With PBEsol, we obtain for HgS (mercury sulfide) (space group #152) a density of 9.377 g/cm3, a mean nearest-neighbour (NN) spacing of 2.655 Å, an a-axis lattice constant of 3.874 Å, a unit-cell edge length c of 9.511 Å and a shortest Hg–X distance (X any atom) of 2.655 Å. Experimentally, it has a density of 8.2 g/cm³ (cinnabar) and a = 4.149, c = 9.495 Å (α, cinnabar).
With AM05, we obtain for zinc-blende AlAs (space group F-43m) (-3.6% uniaxial strain along [110], other dimensions held) a theoretical VBM–CBM gap of 1.1 eV. As measured, unstrained AlAs (F-43m) has a band gap of 2.17 eV (300 K, indirect).
Calculations on TiNbCo6 (space group P-6m2) with r2SCAN yield a bulk modulus B0 of 247 GPa.
With PET-OMAD-S (machine-learned potential), we obtain for cubic ruthenium diselenide (at 4.5 GPa) an atomic volume of 17 Å3/atom. As measured, RuSe2 (Pa-3) at ambient pressure has a volume of 17.42 Å³/atom (diffraction).
With HSE06, we obtain for GaP (gallium phosphide) (space group #216) (on the lattice of GaAs) a theoretical minimum direct band gap of 1.801 eV. As measured, unstrained GaP (zincblende, F-43m) has a smallest direct gap of 2.78 eV (300 K).
With PBE0@PBE, we obtain for hexagonal diamond silicon (space group #194) a theoretical minimum direct band gap of 2.319 eV. When Si (Fd-3m) is measured, the smallest direct gap is 3.4 eV (298 K, at Γ).
With PBEsol, we obtain for ceria (CeO2) (space group #225) (at 4 GPa) (remark: without LO-TO splitting) a maximum zone-center phonon frequency (no LO-TO splitting) of 449 cm-1. As measured, CeO2 (cubic fluorite, Fm-3m) at ambient pressure has a highest zone-centre phonon of 464 cm⁻¹ (ceramic, 300 K, Raman scattering).
Calculations on ZnSiN2 (zinc silicon nitride) (space group #156) (+2% biaxial strain in the (0001) plane, other dimensions held) with PBEsol yield a reciprocal of the direction-averaged inverse hole effective mass of 0.556 m0, an E_strained − E_unstrained of 10.12 meV per atom and an avg. in-plane stress (+ = tension) of 8.228 GPa.
With PBEsol, we obtain for rocksalt niobium carbide (-0.8% biaxial strain in the (001) plane) an atomic volume of 11 Å3/atom. When unstrained NbC (Fm-3m) is measured, the volume is 11.16 Å³/atom (diffraction).
With PBE, we obtain for W3Ni (space group Pm-3m) a near-Fermi-level density of states (DOS, window half-width ≈ 0.2 eV) of 0.800 states/eV per atom and a ⟨vF⟩ of 5.207 10⁵ m/s.
Calculations on ZnTe (space group R3m) with bond-order (force field) yield an energy relative to wurtzite of -0.27 meV per atom.
With PBEsol, we obtain for AlCu2Ti (space group #99) (on the lattice of TiCoCu2) a ρ0λ within the basal plane of 10.34 10⁻¹⁶ Ω m² and a c-axis resistivity–mean free path product of 15.07 10⁻¹⁶ Ω m².
Calculations on zincblende indium phosphide (space group #216) (-2.4% uniaxial strain along [110]) with PBEsol yield a reciprocal of the direction-averaged inverse hole effective mass of 0.109 m0, a shear modulus (VRH average) of 32.13 GPa, a Hill Young's modulus EH of 83.65 GPa, an E_strained − E_unstrained of 4.295 meV per atom and a uniaxial stress σ (positive in tension) of -2.223 GPa. In the lab, unstrained InP (F-43m) shows a hole mass of 0.6 m_e (300 K), a shear modulus of 34.3 GPa (isotropic average of measured elastic constants) and a Young's modulus of 86 GPa.
With PBEsol, we obtain for macedonite (lead titanate) a shear modulus (VRH average) of 41.70 GPa, a Hill Young's modulus EH of 105.0 GPa, an elastic constant C11 of 240.6 GPa, an elastic constant C12 of 103.4 GPa and an elastic constant C13 of 72.54 GPa. In the lab, it shows a Young's modulus of 81 GPa (298 K), a C11 of 237 GPa (tetragonal), a C12 of 101 GPa (single crystal, Brillouin scattering) and a C13 of 70 GPa (tetragonal).
With PBEsol, we obtain for famatinite Cu3SbS4 (space group I-42m) a formation energy per atom of -0.3 eV/atom. In experiments on Cu3SbS4 (I-42m), the formation enthalpy is -248 kJ/mol, or -0.321 eV/atom (powder, 298 K, EMF).
Calculations on fcc Ir (space group Fm-3m) (+1.5% biaxial strain in the (001) plane) with WC yield a near-Fermi-level density of states (DOS, window half-width ≈ 0.2 eV) of 0.926 states/eV per atom, a ⟨vF⟩ of 7.772 10⁵ m/s, a Drude ħω_p (rms average over x, y and z) of 10.57 eV, an ωp (basal plane) of 10.62 eV, a Drude plasma energy ħω_p along the c axis of 10.46 eV and a directionally averaged resistivity–mean free path product of 3.707 10⁻¹⁶ Ω m². In the lab, Ir (Fm-3m) shows a product of resistivity and mean free path of 3.8 10⁻¹⁶ Ω m² (film, 295 K, by Fuchs' model, Fuchs-Sondheimer fit of resistivity against thickness).